As measured, Rh (Fm-3m) has a longitudinal speed of sound of 6190 m/s, a transverse speed of sound of 3470 m/s, or 3.47 km/s and a Debye temperature of 480 K (0 K). With CHGNet 0.3.0 (machine-learned potential), we obtain for Rh (space group Fm-3m) a longitudinal sound speed in the polycrystalline material of 5.004 km/s, a transverse wave speed cT in a polycrystalline solid of 2.156 km/s and a Debye temperature from elastic constants of 299.2 K.

With PET-OMat-S (machine-learned potential), we obtain for L12 PtPd₃ a longitudinal sound speed in the polycrystalline material of 4.158 km/s, a transverse wave speed cT in a polycrystalline solid of 1.792 km/s and a Debye temperature from elastic constants of 242.7 K.

Calculations on Al₄As₃Sb (space group Amm2) with GGA-PBEsol yield a longitudinal sound speed in the polycrystalline material of 5.439 km/s, a transverse wave speed cT in a polycrystalline solid of 3.054 km/s and a Debye temperature from elastic constants of 348.6 K.

With CHGNet 0.3.0 (machine-learned potential), we obtain for Cs₂NiF₆ (space group Fm3̄m) a longitudinal sound speed in the polycrystalline material of 2.282 km/s, a transverse wave speed cT in a polycrystalline solid of 0.922 km/s and a Debye temperature from elastic constants of 113.5 K.

With GGA-PBEsol, we obtain for ThSi₂ (space group P6/mmm) a longitudinal sound speed in the polycrystalline material of 4.833 km/s, a transverse wave speed cT in a polycrystalline solid of 2.554 km/s and a Debye temperature from elastic constants of 313.6 K.

Calculations on BaTaO₃ (space group Pm3̄m) with MACE-MPA-0 (machine-learned potential) yield a longitudinal sound speed in the polycrystalline material of 5.481 km/s, a transverse wave speed cT in a polycrystalline solid of 2.894 km/s and a Debye temperature from elastic constants of 398.4 K.

As measured, Mg2Si (Fm-3m) has a Debye temperature of 578 K (from elastic constants, from measured elastic constants). Calculations on Mg₂Si (space group Fm3̄m) with GGA-PBEsol yield a longitudinal sound speed in the polycrystalline material of 7.642 km/s, a transverse wave speed cT in a polycrystalline solid of 4.784 km/s and a Debye temperature from elastic constants of 568.2 K.

With PET-OMat-S (machine-learned potential), we obtain for FeCo₃ (space group Pm3̄m) a longitudinal sound speed in the polycrystalline material of 5.705 km/s, a transverse wave speed cT in a polycrystalline solid of 2.952 km/s and a Debye temperature from elastic constants of 441.5 K.

Calculations on L12 TiPd₃ with PET-OMat-S (machine-learned potential) yield a longitudinal sound speed in the polycrystalline material of 5.283 km/s, a transverse wave speed cT in a polycrystalline solid of 2.912 km/s and a Debye temperature from elastic constants of 391.0 K.

With optB88-vdW, we obtain for Sn4Se3S (space group Pm-3m) (on the lattice of Pb4Se3S) a longitudinal sound speed in the polycrystalline material of 3.791 km/s, a transverse wave speed cT in a polycrystalline solid of 2.240 km/s and a Debye temperature from elastic constants of 238.2 K.

Calculations on ScIn3N4 (space group Pm-3m) with GGA-PBE yield a longitudinal sound speed in the polycrystalline material of 6.421 km/s, a transverse wave speed cT in a polycrystalline solid of 3.693 km/s and a Debye temperature from elastic constants of 523.2 K.

Calculations on NiCu3 (space group Pm-3m) with r2SCAN meta-GGA yield a longitudinal sound speed in the polycrystalline material of 5.242 km/s, a transverse wave speed cT in a polycrystalline solid of 2.483 km/s and a Debye temperature from elastic constants of 372.2 K.

With MACE-MPA-0 (machine-learned potential), we obtain for ScTaReZn (space group F-43m) a longitudinal sound speed in the polycrystalline material of 4.621 km/s, a transverse wave speed cT in a polycrystalline solid of 2.329 km/s and a Debye temperature from elastic constants of 306.2 K.

With PET-MAD-S 1.6 (machine-learned potential), we obtain for Sc3PbC (space group Pm-3m) a longitudinal sound speed in the polycrystalline material of 5.401 km/s, a transverse wave speed cT in a polycrystalline solid of 3.318 km/s and a Debye temperature from elastic constants of 409.9 K.

With MACE-MPA-0 (machine-learned potential), we obtain for BaSrRu2O6 (space group Fm-3m) a longitudinal sound speed in the polycrystalline material of 6.074 km/s, a transverse wave speed cT in a polycrystalline solid of 3.023 km/s and a Debye temperature from elastic constants of 429.3 K.

In the lab, unstrained CuAl2 (I4/mcm) shows a Debye temperature of 402 K (single crystal, from elastic constants, pulse-echo-overlap elastic constants at 4.2 K). With PET-OMAD-S (machine-learned potential), we obtain for CuAl₂ (space group Fm3̄m) (on the lattice of AuAl2) a longitudinal sound speed in the polycrystalline material of 5.124 km/s, a transverse wave speed cT in a polycrystalline solid of 3.171 km/s and a Debye temperature from elastic constants of 396.9 K.